DFT results

formula  symmetry  system  theory  volume [Å³ per atom]  experimental value
LaNiCu2  R-3m  -  PBEsol  17.6  -
FrCs2TaO4  I-42m  -  HSE06  26.8  -
In4BiSb3 (indium bismuth antimonide)  P-43m, cubic  -  LDA  34.5  -
Ru2C  Pnnm  -  AM05  11.1  -
cobalt digermanide  Cmce, orthorhombic  -0.75% biaxial strain in the (001) plane  PBEsol  13.9  -
WMo3Se8  P-6m2  -0.75% uniaxial strain along [11-20]  r2SCAN+D3(BJ)  20.4  -
MgHgS2 (magnesium mercury sulfide)  R-3m, rhombohedral  -0.5% biaxial strain in the (0001) plane  SCAN+rVV10  23.4  -
Na3H3I2ClBr3  Cm  -  PBEsol  29.4  -
C5 Si4 Ti1  Cm, monoclinic  -  HSE06  11.0  -
Rb-In-Pb-Sn compound Rb2In2PbSn  P4mm, tetragonal  -  PBEsol  35.6  -
delafossite YCuO2  R-3m, rhombohedral  -  HSE06  15.3  -
beta-anhydrous oxalic acid  -  at 4 GPa  rVV10  8.2  C2H2O4 (P21/c) at ambient pressure: volume = 9.81 Å³/atom (298 K, diffraction)